According to BEEF-vdW, the lanthanum indium mercury sulfide LaInHgS3 [Cmcm] has a theoretical VBM–CBM gap of 1.42 eV.

According to HSE06, Ca2CrSbO6 [C2/m] (spins 120° spiral) has a theoretical VBM–CBM gap of 3.69 eV.

According to HSE06+D3(BJ), montroydite (HgO) [Pnma] has a theoretical VBM–CBM gap of 2.24 eV. In experiments on it, the band gap is 2.2 eV (at an unstated temperature).

At the r2SCANh level, Cd3Hg2Zn3S8 [P3m1] shows a theoretical VBM–CBM gap of 1.57 eV.

At the rMS-RPBEl level, the ruthenium zirconium nitride RuZr5N5 [C2/m] (+3% uniaxial strain along [100], other dimensions held) shows a theoretical VBM–CBM gap of 0.00 eV.

According to PBEsol, Cr3Fe3Ga2 [Pmmm] (remark: doubtful) has a theoretical VBM–CBM gap of 0.00 eV.

According to PBEsol, the sodium neptunium oxide Na5NpO6 [C2/m] (+0.75% biaxial strain in the (100) plane) has a theoretical VBM–CBM gap of 1.34 eV.

At the BEEF-vdW level, Pb7STe6 [C2/m] (+1% biaxial strain in the (001) plane) shows a theoretical VBM–CBM gap of 0.75 eV.

According to HSE06, Y2CoIr2Au intermetallic [C2/m] has a theoretical VBM–CBM gap of 0.00 eV.

At the HSE06 level, NbMn2Ga intermetallic [Fm-3m] (no spin) shows a theoretical VBM–CBM gap of 0.00 eV.

At the HISS level, Mg6CuGa2 intermetallic [P-62m] shows a theoretical VBM–CBM gap of 0.00 eV.

At the HSE06+D3(BJ) level, C28H16N2 [C2/c] (at 3 GPa) shows a theoretical VBM–CBM gap of 2.00 eV.

At the r2SCAN level, Ta3CoAu2Zn6 intermetallic [Cmmm] (remark: not the ground state) shows a theoretical VBM–CBM gap of 0.00 eV.

At the HSE06 level, the calcium magnesium mercury arsenide Ca2MgHgAs4 [I-4m2] shows a theoretical VBM–CBM gap of 0.00 eV.

According to LDA, Cd2PbSSe2 [P3m1] has a theoretical VBM–CBM gap of 0.00 eV.

According to BEEF-vdW, FeIr3 intermetallic [Pm-3m] (+1.5% biaxial strain in the (111) plane) has a theoretical VBM–CBM gap of 0.00 eV.